We ran PBEsol on TaNbCo4 (P-6m2) (spins ferromagnetic) and found that its density of states within about 0.4 eV of the Fermi level is 1.477 states/eV per atom, its spin polarisation near the Fermi level is -7.80 % and its largest spin moment on one atom is 0.671 μB.

When monoclinic TiSiN2O (#9) ((001) biaxial strain, ε = +2.4%) is calculated with PBEsol, the longest distance from Si to its first shell of neighbours is 1.756 Å and the strain normal to the (001) plane is -2.216 %.

When tetragonal BiCrO3 (bismuth chromite) (#99) is calculated with LDA (remark: not the ground state; doubtful: it includes the strain energy of another functional's geometry), the formation energy is -1.65 eV per atom.

When rhombohedral perovskite BiAlO3 ((0001) biaxial strain, ε = -3%) is calculated with PBEsol, the strain normal to the (0001) plane is 1.512 %.

When rhombohedral Lu4Ti3O12 (#148) is calculated with r2SCAN, the volume is 11.1 Å³ per atom.

When trigonal AlAsO4 (aluminum orthoarsenate) (#154) is calculated with SevenNet-l3i5 (machine-learned potential), the lowest optical phonon at the zone centre (negative if imaginary) is 44.81 cm⁻¹.

We ran PBE on orthorhombic PbHg4S5 (#44) ((100) biaxial strain, ε = -1%) and found that its volume is 28.4 Å³ per atom.

When tetragonal AgIn (#123) ((110) biaxial strain, ε = +3%) is calculated with SevenNet-l3i5 (machine-learned potential) (remark: doubtful: it relaxed to a cell whose proportions differ from the given one's by over 8%), the volume is 21.6 Å³ per atom.

When tetragonal ordered CdS0.5Se0.5 (#115) ((001) biaxial strain, ε = +4.5%) is calculated with PET-OMat-S (machine-learned potential), the volume is 28.6 Å³ per atom.

We ran HSE06@PBE on perovskite magnesium metagermanate (#62) ((001) biaxial strain, ε = -0.5%) and found that its calculated smallest direct gap is 4.764 eV. As measured, unstrained MgGeO3 (Pbca) has an optical gap of 5.68 eV (polycrystal, 295 K, diffuse reflectance).

When orthorhombic InBiF4 (#65) is calculated with RPBE, the lowest optical phonon at the zone centre (negative if imaginary) is -45.03 cm⁻¹.

When trigonal Na2SeO3 (disodium selenite) (#150) (+2.25% (0001) biaxial strain, out-of-plane dimension fixed) is calculated with LDA, the calculated smallest direct gap is 4.195 eV.

We ran SCAN on tetragonal PbVO3 (without spin polarization) and found that its calculated band gap is 0.00 eV.

When tetragonal Nb2CN (#123) is calculated with PET-OMAD-S (machine-learned potential), the energy relative to the P4/nmm order is 5.093 meV/atom.

When a 2D sheet of NbWSe4 is calculated with r2SCAN, the density of states within about 0.2 eV of the Fermi level is 0.469 states/eV per atom.

We ran HSE06 on trigonal HfSSe (#156) (-3.6% (0001) biaxial strain, out-of-plane dimension fixed) (remark: doubtful: the step to a band edge, which was taken from another method's bands, may not hold here) and found that its calculated smallest direct gap is 1.804 eV.

When Co (Fm-3m) is calculated with PBEsol, the lattice constant a is 3.465 Å, the density is 9.409 g/cm³ and the mean distance to the nearest neighbour is 2.450 Å. Measurements on Co (Fm-3m) find a = 3.544 Å (fcc, high-temperature phase) and a density of 8.8 g/cm³ (fcc, 298 K).

We ran r²SCAN+SOC on a 2D sheet of ordered WSe1.5Te0.5 (in-plane εxx = εyy = +3.2%) (remark: doubtful) and found that its ionization potential is 4.83 eV.

When rhombohedral Hf5CN4 (#166) ((0001) biaxial strain, ε = -2.4%) is calculated with PBE, the strain normal to the (0001) plane is 1.918 %.

We ran PBE on rhombohedral Fe3Al3S4O4 (#160) and found that its volume is 13.4 Å³ per atom.

We ran EAM (force field) on face-centered cubic palladium and found that its shear modulus (Hill average) is 49.37 GPa, its Young's modulus (Hill average) is 136.6 GPa, its elastic constant C11 is 232.8 GPa, its elastic constant C12 is 175.7 GPa, its elastic constant C44 is 71.29 GPa and its Poisson's ratio (Hill average) is 0.383. In the lab, Pd (Fm-3m) shows a shear modulus of 43.44 GPa (fcc (A1)), a Young's modulus of 121 GPa (fcc, 293 K, dynamic), a C11 of 222.13 GPa (single crystal, 293 K, ultrasonic), a C12 of 173 GPa (fcc), a C44 of 71.2 GPa (0 K, low-temperature limit) and a Poisson's ratio of 0.394 (fcc, 298 K, annealed).

We ran PET-MAD-S 1.6 (machine-learned potential) on monoclinic ordered InP0.25Sb0.75 (#8) and found that its shear modulus (Hill average) is 22.05 GPa and its Young's modulus (Hill average) is 57.23 GPa.

When Au2Ga2SSe3 (P3m1) is calculated with r²SCAN+D4, the formation energy is -0.17 eV per atom.

When GeSi3C3Sn (Pmm2) is calculated with LDA, the density of states within about 0.2 eV of the Fermi level is 0.160 states/eV per atom.

When triclinic ordered Rb0.5K0.5AsF6 (#2) ((001) biaxial strain, ε = +0.8%) is calculated with HSE06@PBE, the calculated band gap is 7.77 eV.

When rhombohedral Na2Ba6TaBiO12 (#148) is calculated with MACE-MPA-0+D3(BJ) (machine-learned potential), the formation energy is -2.62 eV per atom.

When monoclinic V2TaWC4 (#12) is calculated with PET-OMat-S (machine-learned potential), the volume is 10.0 Å³ per atom.

When trigonal ZrTe2 (zirconium(IV) telluride) (#164) (2 GPa) is calculated with PBE+D3(BJ), the resistivity times mean free path, ρλ (in the basal plane) is 18.98 10⁻¹⁶ Ω m² and the resistivity times mean free path, ρλ (along c) is 54.43 10⁻¹⁶ Ω m².

When tetragonal ordered Mg0.5Zn0.5O (#123) (uniaxial strain ∥ [110]: -2.4%, transverse dimensions constant) is calculated with PBEsol, the energy relative to the unstrained cell is 5.988 meV/atom and the uniaxial stress, positive in tension is -7.599 GPa.

We ran rSCAN on tetragonal ordered Ge0.75Sn0.25 (#115) (+2% (100) biaxial strain, out-of-plane dimension fixed) and found that its density of states within about 0.2 eV of the Fermi level is 0.043 states/eV per atom, its energy relative to the unstrained cell is 9.428 meV/atom and its mean in-plane stress, positive in tension is 2.779 GPa.

We ran HSE06 on rhombohedral ordered Sc0.5Ga0.5N (#166) and found that its calculated band gap is 1.93 eV.

We ran PBEsol on TiVO4 (P21/m) (-3% uniaxial strain along [010], other dimensions held) and found that its mean distance to the nearest neighbour is 1.777 Å, its shortest distance from O to its first shell of neighbours is 1.694 Å and its longest distance from O to its first shell of neighbours is 1.988 Å.